Computed values

| crystal | symmetry | system | expt. | functional | remark | result |
|---|---|---|---|---|---|---|
| NbMo5IrPt | Pmm2 | - | - | TPSS | doubtful: it includes the strain energy of another functional's geometry | enthalpy of formation -0.1 eV per atom |
| Pt3Cu2Hg3 | P4mm | - | - | PBEsol | - | atomic volume 16 A^3/atom |
| LiCa2ReO6 | Fm-3m | - | - | r²SCAN | - | density 5.459 g/cm^3; mean NN distance 2.041 Å; unit-cell parameter a 7.659 Å; mean distance d_avg of the 12 nearest atoms from the Ca site 2.709 Å |
| CaSe2 | I4/mmm | +3% uniaxial strain along [001] | - | r2SCAN+rVV10 | - | lowest Γ-point phonon frequency excluding acoustic modes (imaginary reported as negative) 40.88 1/cm |
| PbHg5Se6 | P3m1 | - | - | MACE-MPA-0 (machine-learned potential) | - | atomic volume 33 A^3/atom |
| Al8P7As | Cm | - | - | PBEsol | doubtful | CBM effective mass 0.20 m0 |
| MoCo | P4/mmm | - | - | LDA | - | density of states within about 0.2 eV of the Fermi energy 0.983 states/eV per atom; spin polarisation of the electronic states near the Fermi level -36.33 %; maximum local spin moment 1.731 μB |
| In3GaTe3Se | Immm | - | - | r²SCAN | - | d_max from Te to its first coordination shell 3.145 Å |
| HfGeO4 | R-3m | - | - | r²SCAN | - | CBM effective mass 0.69 m0 |
| Cu2Mn2AsSb | P4mm | - | - | PET-OMat-S (machine-learned potential) | - | lowest Γ-point phonon frequency excluding acoustic modes (imaginary reported as negative) 58.53 1/cm |
| Sn4S5Se3 | Cm | Cm order with 46% unlike pairs | SnS1.25Se0.75 (alloy, P-3m1): optical gap 1.71 eV (300 K, piezoreflectance) | HSE06@PBE | - | calculated lowest direct bandgap 1.286 eV |
| Ba2SrTi3O9 | P4mm | - | - | PBEsol | - | atomic volume 12 A^3/atom |
| W3MoSe8 | P-6m2 | +1% biaxial strain in the (0001) plane | - | GFN1-xTB (tight binding) | - | atomic volume 19 A^3/atom |
| Hf2Nb3C2N3 | C2/m | - | - | MS2 | - | density of states within about 0.2 eV of the Fermi energy 0.360 states/eV per atom |
| GaAl2N3 | Immm | +0.8% uniaxial strain along [100] | - | LDA | - | hole effective mass (harmonic mean over directions) 0.693 m0; ΔE vs. the undeformed cell 0.854 meV per atom; uniaxial tensile stress (negative in compression) 3.978 GPa |
| RbO3Cl | R3m | +0.8% uniaxial strain along [1-100] | unstrained RbO3Cl (R3m): a = 6.089, c = 8.174 Å (298 K, X-ray powder diffraction), density 3.184 g/cm³ (293 K) | PBE | - | lattice parameter c 9.130 Å; density 2.869 g/cm^3; mean NN distance 1.821 Å; shortest Rb–neighbor distance in the first coordination shell 3.062 Å; d_max from Rb to its first coordination shell 3.184 Å; average lateral strain -0.463 % |
| HfTeO4 | Cmmm | - | - | PBE | - | lowest Γ-point phonon frequency excluding acoustic modes (imaginary reported as negative) -234.1 1/cm; orientationally averaged electronic relative permittivity ε_r,∞ 6.577; static refractive index n(0) averaged over directions 2.564 |
| Mn6InZnN2 | P4/mmm | on the lattice of Mn6AgZnN2 | unstrained Mn6InZnN2 (alloy, Pm-3m): ordered moment 2.49 μB (for Mn, 10 K, neutron powder diffraction) | LDA | doubtful | maximum local spin moment 1.083 μB |
| LiCrS2 | P-3m1 | - | - | LDA | - | net magnetic moment μ 0.7 μB/atom |
| 10H-SiC | P3m1 | +2.4% biaxial strain in the (0001) plane | unstrained SiC (10H, P3m1): a = 3.08, c = 25.18 Å; unstrained SiC (α (6H), P63mc): density 3.2 g/cm³ | PBEsol | - | unit-cell parameter a 3.152 Å; lattice parameter c 25.06 Å; density 3.087 g/cm^3; mean NN distance 1.895 Å; shortest C–neighbor distance in the first coordination shell 1.892 Å; d_max from C to its first coordination shell 1.921 Å |
| GeGaSbTe4 | - | two-dimensional structure | - | PBE | doubtful | VBM depth below vacuum 5.0 eV |
| NbWS4 | Cm | +5.4% shear strain between [001] and [010] | - | rev-vdW-DF2 | - | density of states within about 0.2 eV of the Fermi energy 0.468 states/eV per atom |
| GeBi3SbTe7 | P3m1 | - | - | LDA | - | CBM effective mass 0.11 m0 |
| In4PAsSb2 | P3m1 | - | - | PET-MAD-S 1.6 (machine-learned potential) | - | enthalpy of formation -0.3 eV per atom |
| Ti4C3N | R-3m | -0.75% biaxial strain in the (0001) plane | - | PBE | - | unit-cell parameter a 3.029 Å; lattice parameter c 29.97 Å; density 5.053 g/cm^3; mean NN distance 2.132 Å; shortest N–neighbor distance in the first coordination shell 2.162 Å; d_max from N to its first coordination shell 2.162 Å |
| CePdSn | F-43m | - | - | r²SCAN | - | density 8.105 g/cm^3; mean NN distance 2.897 Å; unit-cell parameter a 6.689 Å; mean distance d_avg of the 4 nearest atoms from the Ce site 2.897 Å |
| CaCuOS | Pmmm | at 3 GPa | - | PBE | - | d_max from Cu to its first coordination shell 2.201 Å; volume change -4.029 % |
| HfW3Ge2Si6 | Cm | - | - | PBE | doubtful: it includes the strain energy of another functional's geometry | enthalpy of formation -0.2 eV per atom |
| LiAgCl2 | R-3m | - | - | PBEsol | - | unit-cell parameter a 3.720 Å; lattice parameter c 18.47 Å; density 4.179 g/cm^3; mean NN distance 2.608 Å; shortest Ag–neighbor distance in the first coordination shell 2.718 Å; d_max from Ag to its first coordination shell 2.718 Å |
| In4YAl3N8 | Cm | - | - | PET-MAD-S 1.6 (machine-learned potential) | - | lowest Γ-point phonon frequency excluding acoustic modes (imaginary reported as negative) 80.02 1/cm |
| ScTaO4 | P-4m2 | - | - | PBE | - | unit-cell parameter a 3.514 Å; lattice parameter c 5.247 Å; density 7.428 g/cm^3; mean NN distance 2.019 Å |
| Os2P2NF | Pc | - | - | LDA | doubtful: the gap is so narrow that the bands may be inverted | hole effective mass (harmonic mean over directions) 0.636 m0 |